Within r2SCAN, CuMo2Nb3 in Cmmm, orthorhombic is found to have a density of 9.084 g/cm³, a mean distance to the nearest neighbour of 2.749 Å, a lattice constant a of 4.569 Å, a lattice constant b of 13.65 Å, a lattice constant c of 6.262 Å and a mean distance from the Cu site to its 8 nearest neighbours of 2.773 Å.
Within r2SCAN, Ag2Zn2AlGaTe6 in P1 is found to have a calculated band gap of 0.68 eV.
FeTi2 in I4/mmm, tetragonal was studied in r2SCAN, where its volume equals 14.1 Å³/atom.
SbSc4Te4 in C2/m, monoclinic (uniaxially strained by +1% along [001]) was studied in PBEsol, where its density of states within about 0.2 eV of the Fermi level equals 0.304 states/eV per atom, its energy relative to the unstrained cell equals 0.519 meV/atom and its uniaxial stress, positive in tension equals 0.610 GPa.
Ti2Co6B in Fm-3m was studied in MACE-MPA-0 (machine-learned potential), where its bulk modulus equals 181 GPa.
GeMgNa2S4 in I-42m, tetragonal was studied in PBEsol, where its energy of formation equals -0.99 eV/atom.
Within rev-vdW-DF2, Br6CrRu in C2/m, monoclinic is found to have a net moment of 0.58 μB/atom.
Within HSE06+D3, CH7N7O4 in Pc, monoclinic is found to have a volume of 9.1 Å³/atom. In the lab, CH7N7O4 (Pc) shows a volume of 9.59 Å³/atom (293 K, diffraction).
Within SOGGA, Ag2CdSnTeS2Se in Cm (+2.4% uniaxial strain along [010]) is found to have an energy relative to the unstrained cell of 1.712 meV/atom and a uniaxial stress, positive in tension of 0.905 GPa.
Within SOGGA, Pt2S3Se3Ti in P3m1, trigonal (under biaxial strain of -1.6% in the (0001) plane) is found to have a density of states within about 0.2 eV of the Fermi level of 0.125 states/eV per atom.
Within PBEsol, Ba3SeSi in Imma, orthorhombic is found to have a volume of 41.6 Å³/atom.
Ti3Pb in Cmcm was studied in PET-OMat-S (machine-learned potential), where its bulk modulus equals 103 GPa.
Within r2SCAN, Ga2LaRh2 in P4/nmm, tetragonal is found to have a density of states within about 0.2 eV of the Fermi level of 0.494 states/eV per atom.
GaBi5 in C2/c (at 6 GPa) was studied in rev-vdW-DF2, where its volume equals 27.4 Å³/atom.
CoGe2Y in Cmcm, orthorhombic was studied in r2SCAN, where its density of states within about 0.2 eV of the Fermi level equals 0.442 states/eV per atom, its shear modulus (Hill average) equals 41.62 GPa, its Young's modulus (Hill average) equals 111.4 GPa, its Poisson's ratio (Hill average) equals 0.338, its longitudinal speed of sound in a polycrystal equals 4.945 km/s and its transverse speed of sound in a polycrystal equals 2.448 km/s.
Within HSE03, Ba2Sr4N3H3 in C2/m (+0.5% biaxial strain in the (010) plane) is found to have a mean electron mass of 0.59 m_e.